Calculated properties

Formula	Symmetry	System	Functional	Remark	Result	lab value
LaMnRuSi2 (lanthanum manganese ruthenium silicide)	No. 119	-1.5% strain applied along the [100] axis	SevenNet-l3i5 (machine-learned potential)	-	energy relative to the unstrained structure 1.337 meV atom⁻¹; uniaxial stress (tension positive) -1.602 GPa	-
TaW intermetallic	No. 65	uniaxial strain ∥ [010]: +3%, transverse dimensions constant	SevenNet-0 (machine-learned potential)	-	energy relative to the unstrained structure 17.07 meV atom⁻¹; uniaxial stress (tension positive) 10.31 GPa	-
1T-HfSe2	P-3m1	-0.8% biaxial strain in the (0001) plane	optB88-vdW	without LO-TO splitting	highest optical phonon frequency at Γ 224 cm^-1	-
Li2MgSb2O7	I4/mmm	at 6 GPa	PET-OMAD-S+D3(BJ) (machine-learned potential)	-	V/N 11 A^3/atom	-
Cd3SeTe2	No. 156	-	AM05	-	V/N 33 A^3/atom	-
LaCrGe3	P63/mmc	-	SCAN	-	net magnetic moment μ 0.3 μB per atom	saturation moment per atom 0.25 μB (hexagonal)
Na2PO8Br	No. 143	-	GGA-PBEsol	-	ρ 1.462 g cm⁻³; average nearest-neighbor distance ⟨dNN⟩ 1.691 Å; lattice parameter along the a axis 5.992 Å; c-axis lattice parameter 10.41 Å	-
Mg6GaSb	P-6m2	-	LDA+SOC	doubtful: it includes the strain energy of another functional's geometry	E_form -0.1 eV per atom	-
GaSe (gallium selenide)	-	ultrathin sheet, constrained to the GaS lattice	HSEsol	-	calculated smallest direct gap 3.628 eV	-
LiOsO3 (lithium osmium oxide)	No. 167	-	r²SCAN+SOC	-	density of states within about 0.2 eV of the Fermi energy 0.442 states/eV per atom	-
ordered Sc0.25Al0.25In0.5N	No. 10	+2% biaxial strain parallel to (001), zero out-of-plane strain	HSE	doubtful: it includes the strain energy of another functional's geometry	energy relative to the unstrained structure 31.96 meV atom⁻¹	-
ordered Sn0.5Ge0.5O2	No. 9	-	GGA-PBE	-	E_form -1.4 eV per atom	-
Mo2Ti2CN3	No. 156	-1% strain applied along the [0001] axis	rev-vdW-DF2	doubtful	density of states within about 0.2 eV of the Fermi energy 0.642 states/eV per atom; spin polarization near the Fermi level -10.21 %; maximum site-projected spin moment 0.365 Bohr magnetons	-
Sc2YGa2N5 (scandium yttrium gallium nitride)	No. 160	-	PET-OMat-S (machine-learned potential)	-	lowest zone-center optical phonon frequency (negative if imaginary) 62.74 cm^-1	-
Fe2CoPt intermetallic	No. 160	-	GGA-PBE	-	density of states within about 0.2 eV of the Fermi energy 0.881 states/eV per atom; mean carrier speed at the Fermi energy 3.121 10⁵ m/s; spin polarization near the Fermi level -60.65 %; maximum site-projected spin moment 2.811 Bohr magnetons	-
TiSiO4	P-6m2	-	GGA-PBEsol	doubtful	hole eff. mass (directional harmonic avg.) 1.659 mₑ	-
VZr intermetallic	No. 221	-	SCAN	not the ground state	density of states within about 0.2 eV of the Fermi energy 0.637 states/eV per atom; mean carrier speed at the Fermi energy 4.827 10⁵ m/s; spin polarization near the Fermi level -55.24 %; maximum site-projected spin moment 1.992 Bohr magnetons	-
GeBiSbTe4	-	ultrathin sheet	GGA-PBE	doubtful	conduction band minimum below the vacuum level 4.9 eV	-
HfC	P63mc	-	GGA-PBEsol	-	V/N 14 A^3/atom	-
Zn2Sc3AlO8	R-3m	-1% biaxial strain in the (0001) plane	GGA-PBEsol	-	V/N 11 A^3/atom	-
Pb3Sn intermetallic	No. 160	-	r²SCAN+rVV10	-	calculated electronic band gap 0.0 eV	-
La2ScAlO6 (lanthanum scandium aluminum oxide)	No. 123	external pressure of 1.5 GPa	GGA-PBEsol	-	conduction-band effective mass 0.55 mₑ	-
AgDyS2 (silver dysprosium sulfide)	No. 166	-	GGA-PBE	-	V/N 21 A^3/atom	-
InB3N4	No. 12	-	rev-vdW-DF2	-	V/N 11 A^3/atom	-